Formula & Symmetry & Case & Functional & Cell volume per atom [Å³ per atom] & lab value \\
\hline
Ga$_{4}$Fe$_{2}$WCrGe$_{4}$ & I-42m & - & MACE-MPA-0 (machine-learned potential) & 15.3 & - \\
CdPd$_{5}$As & P4/mmm & - & MACE-MPA-0 (machine-learned potential) & 16.6 & - \\
SnGa4Se7 & Pc & +1% uniaxial strain along [001] & PET-OMAD-S (machine-learned potential) & 26.4 & unstrained SnGa4Se7 (Pc): volume = 26.25 Å³/atom (293 K, diffraction) \\
rock salt ZrC & Fm-3m & - & DFT-PBE & 13.0 & volume = 12.98 Å³/atom (298 K, diffraction) \\